Simulation summary

Within Stillinger-Weber (force field), hexagonal ZnSe (+1.5% biaxial strain in the (0001) plane) is found to have a volume of 23.2 Å³ per atom. In experiments on unstrained ZnSe (P63mc), the volume is 22.39 Å³/atom (diffraction).
Within r²SCAN, 2H-AlP is found to have a static dielectric constant κ of 9.6. Experimentally, AlP (zincblende, F-43m) has a static permittivity of 9.8.
rhombohedral PbSnSe2 (space group R-3m, #166) (-3.6% biaxial strain in the (10-10) plane, other dimensions held) was studied in HSEsol, where its theoretical Eg equals 0.00 eV.
orthorhombic Ga8Y3 (space group Immm, #71) was studied in PET-OMat-S (machine-learned potential), where its min. optical phonon freq. at Γ (imag. as negative) equals -41.38 cm⁻¹.
Within PW91+SOC, trigonal InSc2N3 (space group P-3m1, #164) is found to have a theoretical smallest direct gap of 2.128 eV.
MnSnO3 (space group R3c) was studied in PBEsol, where its magnetization M equals 0.00 Bohr magnetons per atom.
corundum-type Ga2O3 (-0.8% biaxial strain in the (0001) plane) was studied in LDA, where its theoretical Eg equals 2.81 eV. In experiments on unstrained Ga2O3 (α, corundum, R-3c), the band gap is 5.1 eV.
Within optB88-vdW, monoclinic ordered HgSe0.8Te0.2 (space group Cm, #8) (on the lattice of Cd5Se4Te) is found to have a theoretical Eg of 0.00 eV.